Calculated properties

Formula; Space group; Case; Functional; Remark; Result; measured
lithium oxide (Li2O); P4_2/mnm; -; HSE12s; -; theoretical direct band gap 5.490 eV; -
Al2MgSSeTe2; P1; -; PBEsol; -; K_0 34 GPa; -
MgPb2SnTe4; R3m; +2% biaxial strain in the (11-20) plane; PBEsol; -; volume 31.7 Å^3/atom; -
WC-type NbN; P-6m2; -3% biaxial strain in the (10-10) plane, other dimensions held; HSE06; -; theoretical electronic band gap 0.00 eV; unstrained NbN (δ, cubic, Fm-3m): band gap 0 eV (a metal, no gap)
antimony trifluoride (SbF3); Cmcm; -; HSE06+BSE; -; "lowest direct exciton binding energy 0.783 eV; lowest dipole-allowed exciton energy 4.412 eV; index of refraction n at a wavelength of 589 nm accounting for electron-hole attraction 1.960"; SbF3 (Ama2): refractive index 1.587 (powder, at 589 nm, least principal value, grain immersion in white light)
MgPb4S3SeTe; Cm; -; r2SCAN; -; volume 27.2 Å^3/atom; -
AlCuFeMo; P4mm; -; SevenNet-0 (machine-learned potential); doubtful: it relaxed to a cell whose proportions differ from the given one's by over 8%; enthalpy of formation -0.19 eV atom⁻¹; -
Au2SiY3; P4/mmm; -; rev-vdW-DF2; doubtful: it includes the strain energy of another functional's geometry; enthalpy of formation -0.80 eV atom⁻¹; -
F6PbPd; R-3; -2% biaxial strain in the (0001) plane; evGW0@r2SCAN; -; theoretical electronic band gap 4.98 eV; -
AlNSc2V; P4/mmm; -; MACE-MPA-0 (machine-learned potential); -; "Voigt–Reuss–Hill shear modulus 78.60 GPa; polycrystalline Young's modulus (Hill) 193.7 GPa; C11 199.1 GPa; C12 61.94 GPa; C13 78.22 GPa; C33 262.2 GPa"; -
Pd4Ru2Sc3Zr3; I4/mmm; +1.6% biaxial strain in the (110) plane; r2SCAN+SOC; -; "mean density of states in a window of roughly ±0.4 eV centred on E_F 0.644 states/eV per atom; average in-plane normal stress (+ tensile, − compressive) 3.549 GPa"; -
HfPtRhZn; I-4m2; -; HSE06; -; frequency of the lowest Γ-point optical mode (negative values denote imaginary frequencies) 130.4 cm⁻¹; -